Calculated properties

| Formula | Space group | Case | Functional | Remark | Result | measured |
|---|---|---|---|---|---|---|
| AuCuCs2Cl6 | I4/mmm | - | PBEsol | doubtful: two programs disagree under PBEsol | electron effective mass m* 0.28 m0 | - |
| L10 NiMn | P4/mmm | - | PET-OMat-S (machine-learned potential) | - | formation energy from the elements -0.07 eV per atom | - |
| GaAg3Ba2 | Pmm2 | - | PBEsol | - | lowest q = 0 optical phonon frequency ν_opt (minus sign if imaginary) 61.38 1/cm | - |
| Al2Se5 | I4/m | - | r2SCAN | - | bulk modulus B 24 GPa | - |
| ordered Ga0.4Al0.6As | Cm | at a pressure of 1 GPa | HSE06 | - | calculated direct gap E_g,dir 2.343 eV | - |
| AlAg | Pmma | - | LDA | - | V/N 15.7 A^3/atom | AlAg (R-3m): volume 17.18 Å³/atom (diffraction) |
| Pt2WV | Cmmm | - | SevenNet-0 (machine-learned potential) | - | lowest q = 0 optical phonon frequency ν_opt (minus sign if imaginary) -88.87 1/cm | - |
| ordered Hf0.5Ti0.5Ta2 | F-43m | - | r²SCAN+rVV10+SOC | - | V/N 19.1 A^3/atom | - |
| TlBa2AgI6 | R3 | - | r²SCAN+D4 | - | V/N 46.1 A^3/atom | - |
| Mg2SO | Cmmm | +1.8% [010]/[100] shear strain | HSE06 | - | calculated energy band gap 3.33 eV | - |
| KIBr2 | R-3m | - | r2SCAN | - | density 3.671 g/cc; mean nearest-neighbor separation 2.952 Å; lattice parameter a 6.269 Å; mean K-site bond distance (CN = 8) 3.691 Å | - |
| Pt3Ti | I4/mmm | - | PET-MAD-S 1.6 (machine-learned potential) | - | formation energy from the elements -0.88 eV per atom | - |
| delafossite CuGaO2 | R-3m | - | WC | - | calculated direct gap E_g,dir 1.626 eV | CuGaO2 (Pna21): optical gap 1.47 eV (at an unstated temperature, by diffuse reflectance, on a powder) |
| In2AlGaSe4 | P1 | +1.6% biaxial strain in the (001) plane | PBEsol | - | elastic strain energy 2.595 meV atom⁻¹; half-trace of the in-plane stress tensor (compression negative) 0.966 GPa | - |
| TlCaO6Cl | P312 | - | LDA | doubtful | hole eff. mass (directional harmonic avg.) 4.514 m0 | - |
| AlIn4As2Sb3 | Cm | - | LDA | - | V/N 30.0 A^3/atom | - |